DFT results

Compound	Symmetry	Case	Method	Remark	Result	lab value
ordered Na0.5Li0.5TaO3	R3	-	MACE-MPA-0 (machine-learned potential)	-	shear modulus (Hill average) 70.67 GPa; Young's modulus (Hill average) 172.7 GPa; elastic constant C11 200.6 GPa; elastic constant C12 41.05 GPa; elastic constant C13 60.78 GPa; elastic constant C33 206.3 GPa	-
NbMo2	P-3m1	-	MACE-MPA-0 (machine-learned potential)	-	elastic constant C44 129.3 GPa; Poisson's ratio (Hill average) 0.351; longitudinal speed of sound in a polycrystal 6.500 km/s; transverse speed of sound in a polycrystal 3.117 km/s; elastic Debye temperature 410.2 K	-
Eu3MnTa2O9	P-3m1	-	PBE+U	-	lattice constant a 5.769 Å; lattice constant c 7.112 Å	-
Co3NiSi8	R-3m	-3% uniaxial deformation along [1-100]	PET-OMAD-S (machine-learned potential)	-	volume 12.4 Å³/atom	-
rock-salt InSb	-	-	PBE	-	volume 29.4 Å³/atom	InSb (F-43m): volume 33.98 Å³/atom (diffraction)
Sr2HfZrO6	P4/mmm	-	r2SCAN	-	volume 14.1 Å³/atom	-
ordered HgS0.5Se0.5	Amm2	cell parameters taken from Pb2SSe	rev-vdW-DF2	doubtful	density of states within about 0.2 eV of the Fermi level 0.259 states/eV per atom	-
ordered Mg0.5Zn0.5O	P3m1	-	GW (G0W0 from PBE)	-	computed band gap 3.56 eV	Mg0.5Zn0.5O (alloy): band gap 4.5 eV (film)
Cs2HgF4	I4/mmm	P = 2 GPa	GLLB-SC	-	electron effective mass 0.67 m_e	-
Sr5Ge3H	I4/mcm	cell parameters taken from Ca5Ge3H	PBE	-	mean distance to the nearest neighbour 2.578 Å; mean distance from the Sr site to its first shell of neighbours 2.754 Å	-
Nb4Al3C6	P6_3/mmc	-	MACE-MPA-0 (machine-learned potential)	-	volume 11.4 Å³/atom	-
ZrSn3O8	P2	-	PBEsol	-	mean distance from the Zr site to its 6 nearest neighbours 2.106 Å	-